Calculated properties

PBEsol run on YbAgBi (P63mc), In substituting for Bi, 1 in 12 (remark: doubtful: the average over energy may be far from the value at the Fermi level itself, and can even change the other way) finished: N(E) within ~0.4 eV of EF = 4.752 states/eV per atom
r2SCAN run on CuKO2, (100) film, about 9 Å thick finished: E_vac − E_VBM = 3.78 eV
HSE06 run on SnAl3Pt4La2 (P-4m2), neutral vacant platinum site (site 1 of 3), 30-atom cell, from the pure elements (remark: doubtful: it includes the strain energy of another functional's geometry) finished: defect formation energy = 2.23 eV
PBEsol run on B4P2AsSb (Pmm2), substitutional gallium impurity at the boron site (next to 2 P and 2 Sb), 1 in 16 finished: calculated max. energy gap near EF = 0.201 eV, calculated E_LUMO − E_HOMO = 0.201 eV
r2SCAN+SOC run on TiHfN2 (R3m), neutral interstitial boron atom, 28-atom cell finished: N(E) within ~0.4 eV of EF = 0.369 states/eV per atom
GW (G₀W₀@r2SCAN) run on GaAl5As3Sb3 (Pm), neutral As-on-Al antisite (site 3 of 5), 48-atom cell finished: calculated max. energy gap near EF = 0.757 eV, calculated E_LUMO − E_HOMO = 0.757 eV
PBEsol+DMFT run on D019 GaFe3 finished: long-time d-shell moment in the paramagnet (maximum over sites) = 1.465 μ_B, largest equal-time local magnetic moment of any d shell = 2.183 μ_B
mBEEF run on HgCd4S3Se2 (Cm), substitutional copper impurity at the cadmium site (next to 4 Se), 1 in 12 (remark: doubtful: the moment doesn't fit the electron count, so bands are partly filled on this k-mesh) finished: total magnetic moment per cell = 0.556 μ_B, largest single-site spin moment (m_max) = 0.204 μ_B
PET-MAD-S 1.6 (machine-learned potential) run on Sn3Ti5 (P63/mcm), substitutional cadmium impurity at the tin site, 1 in 12 finished: substitution energy = 1.62 eV
r2SCAN+rVV10 run on NbRu3Ni2Al4 (Amm2) finished: N(E) within ~0.2 eV of EF = 0.472 states/eV per atom
r2SCAN run on GaZn3Cu (Cmcm) finished: mean atomic volume = 14.3 Å3/atom
SevenNet-0 (machine-learned potential) run on Ag2SiO3 (Pmmn) finished: elastic Debye temperature θD = 296.6 K
HSE06+D3 run on InSbS3 (C2/m), sheet, 2 layers (remark: doubtful: the result may have an error that comes from the set-up or the analysis) finished: conduction-band effective mass = 0.30 m₀
r2SCAN run on RhAsTe(001) surface (P213), 12.3 Å film finished: surface formation energy = 0.92 J/m²
r2SCAN run on Zn2Hg3Te5 (Cm), substitutional gallium impurity at the zinc site, 1 in 6 finished: lattice parameter a = 7.838 Å, lattice parameter b = 22.73 Å, c-axis lattice parameter = 4.483 Å, ⟨d⟩ from the doped site to its 4 NNs = 2.682 Å, change in cell volume per atom = 1.329 %
r2SCAN run on Ba3NF3(010) surface (P21/m), 8.0 Å film finished: E_vac − E_VBM = 2.06 eV
PBEsol run on monoclinic KO3Cl (P21/m) finished: mean Cl–neighbor distance (3 nearest neighbors) = 1.499 Å
r2SCAN run on Cu4Ti3Ge2 (P31m), neutral germanium antisite on the copper site (12-fold site), 27-atom cell finished: average outward breathing displacement of the defect's nearest neighbours = 0.028 Å, largest host-atom relaxation distance = 0.102 Å
MS1 run on Ni2PdIrSi2 (P4mm), neutral palladium antisite on the nickel site, 24-atom cell, from the pure elements (remark: doubtful: it includes the strain energy of another functional's geometry) finished: defect formation energy = 0.30 eV
PBEsol run on Co3Al2NiPt4 (Amm2) finished: formation energy from the elements = -0.44 eV atom⁻¹
r2SCAN run on Y4SiSbTe2 (P2/m), P substituting for Te (site 2 of 2), 25% P finished: N(E) within ~0.4 eV of EF = 0.200 states/eV per atom
HSE06 run on wurtsalt ZnZrN2 (P3m1) finished: calculated band gap Eg = 3.25 eV
r2SCAN run on V2ZnO6 (Amm2) (remark: without LO-TO splitting) finished: maximum zone-center phonon frequency (no LO-TO splitting) = 1078 cm⁻¹ [experiment: V2ZnO6 (C2/m): highest zone-centre phonon = 914 cm⁻¹ (powder, Raman)]
HSE06+D3 run on Zr2HfS3Se3 (R3) finished: calculated minimum direct band gap = 2.112 eV, direction-averaged hole mass mh (harmonic mean) = 0.320 m₀
r2SCAN run on Rh8W3Mo (Cm) finished: mean atomic volume = 14.2 Å3/atom
r2SCAN+SOC run on AgPd4Sc3 (R-3m), neutral vacant scandium site (14-fold site), 32-atom cell, from the pure elements (remark: doubtful) finished: defect formation energy = 2.65 eV
r2SCAN run on AlRuCrHf(110) surface (F-43m), 19.8 Å film finished: net magnetic moment μ = 0.80 μ_B/atom
HSE06 run on Ga2In6P3As5 (P1), neutral vacant phosphorus site (next to 2 Ga and 2 In), 32-atom cell finished: calculated max. energy gap near EF = 0.501 eV, calculated E_LUMO − E_HOMO = 0.000 eV
HSE06 run on Mg2SiO4 (Cmc21), substitutional palladium impurity at the silicon site, 16.7% Pd finished: lattice parameter a = 2.791 Å, lattice parameter b = 9.429 Å, c-axis lattice parameter = 9.437 Å, ⟨d⟩ from the doped site to its 6 NNs = 1.975 Å, change in cell volume per atom = 2.618 %
HSEsol run on Y4N3(100) surface (I4/mmm), 7.3 Å film finished: workfunction = 2.03 eV
PBEsol run on Au3Pt2Fe (Cm) finished: net magnetic moment μ = 0.58 μ_B/atom
LDA run on Ag2AsOF5 (Imm2), substitutional sulfur impurity at the oxygen site, 1 in 4 finished: calculated max. energy gap near EF = 0.942 eV, calculated E_LUMO − E_HOMO = 0.942 eV